{"compound": "ordered Hg₀.₅Zn₀.₅Te(100)", "space_group": "Pmn2₁", "system": "film thickness 4.4 Å", "method": "r2SCAN", "conduction band minimum below the vacuum level [eV]": 3.50}
{"compound": "PNF₂", "space_group": "Cmc2₁", "method": "rVV10", "mean atomic volume [Å3/atom]": 13.7, "lab value": "volume = 14.20 Å³/atom (diffraction)"}
{"compound": "SrZn3", "space_group": "Pmmn", "system": "(100) surface, 8.6 Å film", "method": "PBEsol", "density of states within about 0.2 eV of the Fermi energy [states/eV per atom]": 0.563}
{"compound": "MgSc₂Br₆", "space_group": "C2/m", "method": "r²SCAN+D3(BJ)", "average interlayer spacing [Å]": 6.396}
{"compound": "TaS₂H", "space_group": "R3m", "system": "Hᵢ[0] defect, 28-atom cell, chemical potentials of the pure elements", "method": "MACE-MPA-0+D3(BJ) (machine-learned potential)", "formation energy E_f [eV]": 0.22}
{"compound": "Ca5RhPd4", "space_group": "P4/mmm", "system": "(101) surface, 10.3 Å film", "method": "rev-vdW-DF2", "work function [eV]": 2.97}
{"compound": "uranium arsenide(110)", "space_group": "Pm3̄m", "system": "film thickness 7.3 Å", "method": "LDA", "total magnetic moment per atom [μB per atom]": 1.25}
{"compound": "Ti₃Ru₂NiGa₂Al", "space_group": "Amm2", "method": "AM05", "density of states within about 0.4 eV of the Fermi energy [states/eV per atom]": 0.654}